DFT results

crystal, symmetry, system, functional, remark, net magnetization [μ_B/atom], observed
ilmenite-type manganese metastannate, -, -3% biaxial strain parallel to (0001), HSE, -, 0.00, -
Pb2NiWO6, Fm-3m, -, PBE0, -, 0.20, -
barium monoferrite (BaFe2S4), -, "[100] axis strained by +2%, remaining dimensions unchanged", DFT-LDA, -, 0.00, -
FePd, R-3m, -, r²SCAN, -, 1.68, "Fe0.5Pd0.5 (alloy, Fm-3m): saturation moment per atom 1.586 μB"
monoclinic Rb2Bi2Co2O7, "C2/m, No. 12", -, PBE+U, -, 0.00, -
orthorhombic MnCoPtNi, "Pmmm, No. 47", -, optB88-vdW, -, 1.09, -
hexagonal RhCo2, "P-6m2, No. 187", uniaxial [0001] strain of -1%, GGA-PBE, -, 1.36, -
tetragonal Ca2FeNbO6, "P4/mmm, No. 123", -, GGA-PBEsol, -, 0.33, -
Fe2NiNO, I4mm, -0.8% biaxial strain in the (100) plane, GGA-PBE, -, 1.37, -
monoclinic LiMnSeTe, "Cm, No. 8", uniaxial [100] strain of -1.5%, GGA-PBEsol, -, 0.00, -
FeAl3B6O15, R3, -, PBE+U, -, 0.20, -
orthorhombic WVO4, "Cmmm, No. 65", -, GGA-PBE, -, 0.36, -
cubic La4RhNi6Sb6, "Im-3m, No. 229", -, GGA-PBE, -, 0.00, -
hexagonal WMoCo6, "P-6m2, No. 187", uniaxial [11-20] strain of +3%, r2SCAN+rVV10, -, 0.44, -
FeBr2 (iron(II) bromide), -, "nanosheet, constrained to the CuBr2 lattice", GGA-PBEsol, -, 1.33, -
tetragonal CsRbMnHgF6, "P4/nmm, No. 129", -, GGA-PBEsol, -, 0.30, -
orthorhombic FeCoB, "Amm2, No. 38", uniaxial [100] strain of -3%, GGA-PBE, -, 0.93, -
hexagonal MoReTe4, "P-6m2, No. 187", under 4.5 GPa pressure, LDA (VWN), -, 0.00, -
Ba2RuNbO6, P4/mmm, -, rSCAN, -, 0.12, -
Mg3FeSi2O8, Pmc21, -, SCAN, -, 0.29, -
vanadium dioxide(R), -, uniaxial [001] strain of -1%, DFT-LDA, -, 0.20, -
PtCo2Pd5, Pm, -, PW91, -, 0.72, -
CdI2-type manganese(II) iodide, -, under 6 GPa pressure, DFT-LDA, not the ground state, 1.67, -
tetragonal CoCu2, "I4/mmm, No. 139", "+2% (110) biaxial strain, out-of-plane dimension fixed", r²SCAN, -, 0.59, -